formula	symmetry	case	observed	theory	remark	volume [Å³ per atom]
NaNiO2	P63/mmc, #194	-	NaNiO2 (C2/m): volume = 9.98 Å³/atom (diffraction)	RPBE	-	13
rutile TiO2	P42/mnm	+1% biaxial strain in the (001) plane	unstrained TiO2 (P42/mnm): volume = 10.39 Å³/atom (diffraction)	GFN1-xTB (tight binding)	-	9
InGa2N2As	P3m1	-	-	GGA-PBEsol	-	16
Sr2TaSnO6	P4/mmm, #123	-	-	GGA-PBE	-	14
Ni4AgCuSn2	R-3m	+2.25% uniaxial strain along [0001]	-	GGA-PBE	-	15
NiAl	R-3m, #166	-	NiAl (Pm-3m): volume = 11.96 Å³/atom (diffraction)	DFT-LDA	-	12
ZrPtS4	P2/m, #10	+0.8% (100) biaxial strain	-	PBE+D3(BJ)	-	20
LaIr2	Fd-3m, #227	+1.2% [110] uniaxial strain	unstrained LaIr2 (Fd-3m): volume = 18.92 Å³/atom (diffraction)	SevenNet-l3i5 (machine-learned potential)	-	19
bcc V	-	at p = 1.5 GPa	V (Im-3m) at ambient pressure: volume = 13.78 Å³/atom (diffraction)	RPBE	-	14
RuAgCu	P3m1, #156	-	-	PET-OMat-S (machine-learned potential)	-	14
HfZr3Se8	Pmmm	-	-	SevenNet-l3i5 (machine-learned potential)	-	24
TaReS2Te2	Imm2, #44	+3% (010) biaxial strain	-	r²SCAN	-	24
SrCdF4	P4/mmm, #123	-	-	PET-MAD-S 1.6 (machine-learned potential)	-	15
MnPb	P213	-	-	PET-OMat-S (machine-learned potential)	not the ground state	21
Ti4NbN5	R-3m, #166	-	-	DFT-LDA	-	9
TiCoCuAl	P4mm, #99	+1.6% (001) biaxial strain	-	PET-OMat-S (machine-learned potential)	-	13
RbCd4As3	R-3m, #166	+2% (0001) biaxial strain	unstrained RbCd4As3 (R-3m): volume = 26.70 Å³/atom (200 K, diffraction)	GGA-PBE	-	29
Ga5AlP2As4	R3, #146	-	-	GFN1-xTB (tight binding)	-	23
HgCdSTe	R3m, #160	at p = 1 GPa	-	GGA-PBEsol	-	29
α-WO3	P4/nmm, #129	-1% (100) biaxial strain	unstrained WO3 (P4/nmm): volume = 13.83 Å³/atom (diffraction)	MACE-MPA-0 (machine-learned potential)	-	14
WCoSi	Amm2, #38	-	-	GGA-PBE	-	12
Pt2CuAl	P4/mmm, #123	-0.5% (100) biaxial strain	-	EAM (force field)	-	14
Ge5Si	P-3m1, #164	-	-	r²SCAN	-	22
Cu2InGaO4	P-3m1, #164	-	-	GGA-PBE	-	13
wurtzite BeSe	-	-3% (0001) biaxial strain	-	r²SCAN	-	16
MgZnSn2O6	R3	-	-	r²SCAN	-	11
SnSi3O8	Fmm2, #42	-	-	SevenNet-l3i5 (machine-learned potential)	-	20
La2Al3Sn	Pmm2, #25	-	-	GGA-PBEsol	-	25
Cd2ZnN2	I4/mmm, #139	+1.5% [110] uniaxial strain	-	PET-OMAD-S (machine-learned potential)	-	14
HfCo2	Fd-3m	-1% biaxial strain in the (001) plane	unstrained HfCo2 (Fd-3m): volume = 13.68 Å³/atom (diffraction)	MACE-MPA-0 (machine-learned potential)	-	13
InGaS3	I4/mcm, #140	-	-	r²SCAN	-	20
Pd2GeSi	P21, #4	-	-	SevenNet-l3i5 (machine-learned potential)	doubtful: it relaxed to a cell whose proportions differ from the given one's by over 8%	15